According to DFT-HSE06, F2O3Te2 (P-1, triclinic) has a computed E_gap of 4.66 eV.
According to r2SCAN+rVV10, KNaPb2As2 (P3m1) has an electron DOS mass mde of 1.1 m_e, an effective conduction band density of states (300 K) of 2.7e+19 cm⁻³, an energy offset of the second conduction band from the first of 0.50 eV, a mh* of 0.40 m_e, a mdh* of 1.4 m_e and an effective density of states for holes at T = 300 K of 4.2e+19 cm⁻³.
According to DFT-r2SCAN, GaSn2Ta5 (I4/mcm, tetragonal) has a mean Bader charge on tantalum atoms of 0.56 e, a mean Bader charge on gallium atoms of -0.92 e and a mean Bader charge on tin atoms of -0.95 e.
According to DFT-r2SCAN, Ir2RhZr (P4/mmm, tetragonal) has a wavelength of the reflectance dip of 500 nm and a reflectance R(λ_dip) of 47 %.
According to DFT-r2SCAN, AlAu4Ga3La2 (P-4m2, tetragonal) has a n(La 5d) per atom summed over filled states of 2.1, an occupied La 5d band centre relative to EF of -2.39 eV, a n(La 4f) per atom summed over filled states of 0.2, an occupied La 4f band centre relative to EF of -1.93 eV, a n(Au 5d) per atom summed over filled states of 9.5 and an occupied Au 5d band centre relative to EF of -5.19 eV.
According to DFT-r2SCAN, Ba12Ga7O (R-3, rhombohedral) has a barium 5d density of states at the Fermi energy per eV per barium atom of 0.24, a gallium 4s density of states at the Fermi energy per eV per gallium atom of 0.011, a gallium 4p density of states at the Fermi energy per eV per gallium atom of 0.50 and an oxygen 2p density of states at the Fermi energy per eV per oxygen atom of 0.011.
According to r2SCAN+U, Mn2GeO4 (Imma) has a K0 of 158 GPa. Experimentally, Mn2GeO4 (olivine, Pnma) has a bulk modulus of 123 GPa (powder, 300 K, high-pressure synchrotron x-ray diffraction).
At the DFT-r2SCAN level, Ba2GePd6Sn (C2/m, monoclinic) shows an average imaginary part of the interband relative permittivity (800–2500 nm) of 20.